Computed values

Q: What does r²SCAN give for Ni$_{6}$AlSn (P4/mmm, tetragonal) (remark: the magnetic order is undecided)?
A: The net magnetic moment is 0.00 μB per atom.

Task: estimate the HSE result for Ag2MgSiTe4 (I-42m).
Answer: computed least direct gap 1.43 eV and computed band gap with spin-orbit coupling 1.20 eV

Q: What does r²SCAN give for Mg$_{2}$PtSi (P6$_{3}$/mmc, hexagonal)?
A: The volume is 16.9 Å³ per atom.
Measurements on it find a volume of 16.73 Å³/atom (diffraction).

Q: What does r²SCAN give for FeCo$_{4}$Ga (C2/m, monoclinic)?
A: The density is 8.71 g/cm³, the energy above competing phases is 55 meV/atom, the cohesive energy is 4.52 eV/atom and the states at Fermi level is 0.68 per eV per atom.

Task: estimate the r²SCAN result for AlZr$_{4}$N$_{3}$ (Pm$\bar{3}$m, cubic).
Answer: volume 14.1 Å³ per atom

Q: What does r²SCAN give for the CsLiZn$_{3}$O$_{4}$(40$\bar{1}$) surface (Cm, monoclinic) (remark: may be polar)?
A: The surface energy is 0.51 J/m².

Task: estimate the r²SCAN result for Zr$_{4}$CuGe (P4/mcc, tetragonal).
Answer: bulk modulus 119 GPa

Task: estimate the r²SCAN result for YPtBi (F-43m).
Answer: density 10.87 g/cm³, energy above competing phases -173 meV/atom, cohesive energy 5.20 eV/atom and states at Fermi level 0.01 per eV per atom

Task: estimate the r2SCAN+rVV10 result for CdI2-type MgI$_{2}$.
Answer: net magnetic moment 0.00 μB per atom

Q: What does HSE give for La6WO12 (R-3)?
A: The computed band gap is 4.72 eV.

Task: estimate the r²SCAN result for the HfVW(103) surface (Imma, orthorhombic).
Answer: work function 3.85 eV

Q: What does HSE give for Cd$_{4}$MnTe$_{5}$ (I$\bar{4}$m2, tetragonal)?
A: The computed band gap is 1.90 eV.
When Cd0.8Mn0.2Te (alloy, F-43m) is measured, the band gap is 1.9 eV (0 K, band-edge photoluminescence).

Task: estimate the r²SCAN result for a GaPd2CeSi(100) slab (No. 129).
Answer: work function 3.94 eV

Q: What does r²SCAN give for the Fe$_{3}$Ir$_{4}$(11$\bar{1}$) surface (C2/m, monoclinic)?
A: The work function is 4.27 eV.

Q: What does r²SCAN give for SrCo3O6 (C2/m)?
A: The density is 5.07 g/cm³, the energy above competing phases is -29 meV/atom, the cohesive energy is 5.01 eV/atom and the states at Fermi level is 0.23 per eV per atom.

Task: estimate the r2SCAN+rVV10 result for LiMgSbO4 (Imma).
Answer: volume 11.2 Å³ per atom

Task: estimate the r2SCAN+rVV10 result for AuInI$_{4}$ (P2$_{1}$/m, monoclinic).
Answer: formation energy -0.36 eV per atom

Q: What does r2SCAN+U give for Cu3VO6 (Cmc21)?
A: The lead of the best altermagnetic order over the best other is -0.6 meV per magnetic atom.

Q: What does r2SCAN+U give for AgWO$_{4}$ (P$\bar{1}$, triclinic)?
A: The volume is 12.8 Å³ per atom.

Q: What does PBEsol+DMFT at 600 K with a fixed double counting, paramagnetic give for ScCoGa$_{4}$ (Cmcm, orthorhombic)?
A: The paramagnet's gap by DMFT is 0.0 eV, the mass enhancement by DMFT is 1.14, the electronic heat capacity coefficient γ by DMFT, per formula unit is 6.2 mJ/(mol K²), the largest instantaneous local moment along one axis by DMFT is 1.35 μB and the paramagnet's largest lasting local moment along one axis by DMFT is 0.09 μB.

Q: What does PBEsol+DMFT at 600 K, paramagnetic give for MnAl2O4 spinel (Fd-3m)?
A: The largest instantaneous local moment along one axis by DMFT is 4.85 μB, the paramagnet's largest lasting local moment along one axis by DMFT is 4.83 μB and the gap of the paramagnet by DMFT is 5.02 eV.

Q: What does r2SCAN+rVV10 give for In$_{2}$GeBi$_{2}$ (C2/m, monoclinic)?
A: The volume is 28.6 Å³ per atom.

Q: What does r2SCAN+U give for K$_{3}$FeO$_{4}$ (Pnma, orthorhombic)?
A: The volume is 16.8 Å³ per atom.
When it is measured, the volume is 17.15 Å³/atom (diffraction).

Task: estimate the r²SCAN result for Li3Nb4O12 (P1).
Answer: density 4.51 g/cm³, energy above competing phases 87 meV/atom and cohesive energy 6.06 eV/atom

Q: What does HSE give for NbMoO4 (Cmmm)?
A: The volume is 11.7 Å³ per atom.

Q: What does r²SCAN give for YNi$_{3}$Si$_{3}$ (I4/mmm, tetragonal)?
A: The volume is 13.6 Å³ per atom.

Q: What does r²SCAN give for ThMg$_{2}$Si$_{2}$ (P$\bar{3}$m1, trigonal)?
A: The volume is 23.7 Å³ per atom.

Task: estimate the r²SCAN result for the β-TiCu$_{3}$(102) surface.
Answer: surface energy 2.09 J/m²

Task: estimate the r²SCAN result for V$_{2}$B (I4/mcm, tetragonal).
Answer: density 6.00 g/cm³, energy above competing phases 55 meV/atom, cohesive energy 5.79 eV/atom and states at Fermi level 0.58 per eV per atom

Task: estimate the the RPA on the volume (on r2SCAN's orbitals) result for KNbS2 (P63/mmc).
Answer: volume by the RPA 19.88 Å³ per atom
As measured, it has a volume of 19.65 Å³/atom (diffraction).

Q: What does HSE give for CoTeO3 (Pnma)?
A: The largest atomic moment is 2.63 μB, the magnetisation is 0.00 T and the lead of parallel spins over the best other order is -10 meV per magnetic atom.

Q: What does r²SCAN give for the MnFe$_{4}$Ga(10$\bar{1}$1) surface (P$\bar{3}$m1, trigonal)?
A: The surface energy is 2.05 J/m².